First-principles data

| crystal | space group | system | method | remark | result | expt. |
|---|---|---|---|---|---|---|
| CsUHfTe5 | Pmma | - | DFT-PBEsol | - | D(E) averaged from about 0.4 eV below to about 0.4 eV above E<sub>F</sub> 0.852 states/eV per atom; spin polarisation of the electronic states near the Fermi level 71.82 %; maximum atom-resolved spin moment 1.913 μ_B | - |
| rhombohedral As2 Ga3 Sb1 | R3 | neutral Sb self-interstitial, 24-atom cell | DFT (r2SCAN) | - | largest displacement magnitude among host-lattice atoms 2.414 Å | - |
| orthorhombic Ba1 S3 | Aea2 | - | HISS+SOC | - | computed band gap 2.65 eV | Ba1 S3 (P-421m): band gap = 2.51 eV (nanostructure, diffuse reflectance) |
| 4H-SnS<sub>2</sub> | - | Sn-site Be, 1 in 8 | r2SCAN+D3(BJ) | - | average bond length at the dopant site (6 nearest neighbors) 2.520 Å; change in cell volume per atom 0.436 % | - |
| cubic Au1 Nb6 Ru1 | Pm-3 | Ru-site Ag, 1 in 4 | DFT (r2SCAN) | - | a-axis lattice constant 5.191 Å; average bond length at the dopant site (12 nearest neighbors) 2.943 Å; change in cell volume per atom 0.732 % | - |
| tetragonal Fe3 Ni7 Pt2 | P4/mmm | - | DFT-PBEsol | - | D(E) averaged from about 0.4 eV below to about 0.4 eV above E<sub>F</sub> 0.914 states/eV per atom; spin polarisation of the electronic states near the Fermi level -54.95 %; maximum atom-resolved spin moment 3.010 μ_B | - |
| orthorhombic S4 V1 W1 | Pmma | - | DFT (LDA) | doubtful: it includes the strain energy of another functional's geometry | E<sub>f</sub> -1.04 eV atom⁻¹ | - |
| Heusler ThAu<sub>2</sub>In(110) surface | - | 10.0 Å film | r2SCAN+SOC | - | work function φ 3.99 eV | - |
| perovskite Ti<sub>3</sub>AlC | - | Al-site Nb, 25% Nb | r2SCAN+D3(BJ) | - | D(E) averaged from about 0.4 eV below to about 0.4 eV above E<sub>F</sub> 0.653 states/eV per atom | - |
| HfTaMn2 | P4/mmm | - | PBEsol+DMFT | - | maximum long-time d-shell magnetic moment in the paramagnetic phase 0.273 μ_B; max. d-shell μ<sub>inst</sub> 1.830 μ_B; QP mass enhancement 1.338 | - |
| α-Y<sub>2</sub>NCl<sub>3</sub> | - | - | r2SCAN+D3(BJ)-ATM | - | computed largest eigenvalue gap in the neighborhood of the Fermi level 4.083 eV; computed energy gap between occupied and unoccupied states 4.083 eV | - |
| Sr3As2 | Immm | (010) surface, 11.9 Å film | hybrid DFT (HSE06) | - | electron affinity (EA) 2.53 eV | - |
| tetragonal Au3 Cu2 | I4/mmm | Cu-site Li, 1 in 10 | DFT-PBEsol | - | D(E) averaged from about 0.4 eV below to about 0.4 eV above E<sub>F</sub> 0.257 states/eV per atom | - |
| trigonal Ba1 Nb1 O8 P2 | P-3m1 | - | DFT (LDA) | - | D(E) averaged from about 0.4 eV below to about 0.4 eV above E<sub>F</sub> 0.368 states/eV per atom | - |
| Cs6AlSb3 | P21/m | - | DFT-PBEsol | - | E<sub>f</sub> -0.46 eV atom⁻¹ | - |
| LuCo2Ge2 | I4/mmm | Ta substituting for Lu, 1 in 5 | HSEsol | - | D(E) averaged from about 0.4 eV below to about 0.4 eV above E<sub>F</sub> 0.265 states/eV per atom | - |
| tetragonal Al6 Cu1 Ni3 Pt6 | I4mm | - | vdW-DF-C09 | - | D(E) averaged from about 0.4 eV below to about 0.4 eV above E<sub>F</sub> 0.458 states/eV per atom | - |
| cubic Ag1 B1 C4 N4 | P-43m | B-site Te, 1 in 4 | DFT-PBEsol | - | energy of substitution 5.90 eV | - |
| monoclinic In2 Pd1 Sc1 | C2/m | In-site Sn (12-fold site), 1 in 16 | DFT (r2SCAN) | - | D(E) averaged from about 0.4 eV below to about 0.4 eV above E<sub>F</sub> 0.530 states/eV per atom | - |
| Ni1 S6 Ta2 | - | neutral S vacancy (next to 1 Ni and 2 Ta) in a sheet, 27-atom cell | DFT-PBEsol | - | D(E) averaged from about 0.4 eV below to about 0.4 eV above E<sub>F</sub> 0.259 states/eV per atom | - |
| triclinic Al1 As1 Ga2 P2 | P1 | neutral P vacancy (site 4 of 4), 24-atom cell, from the pure elements | DFT (LDA) | - | energy of formation 3.22 eV | - |
| tetragonal Cd1 Te2 Zn1 | P-4m2 | Zn-site Hg, 1 in 8 | hybrid DFT (HSE06) | - | a-axis lattice constant 4.519 Å; lattice parameter c 12.74 Å; average bond length at the dopant site (4 nearest neighbors) 2.829 Å; change in cell volume per atom 1.195 % | - |
| triclinic B2 Ga2 In1 N5 | P1 | - | MS0 | - | electron band mass 0.29 mₑ | - |
| zircon-type ZrSiO<sub>4</sub> | - | Zr-site Mo, 1 in 6 | CAM-B3LYP | doubtful | computed largest eigenvalue gap in the neighborhood of the Fermi level 2.483 eV | undoped ZrSiO4 (body-centred tetragonal, I41/amd): band gap = 6.5 eV (approximate) |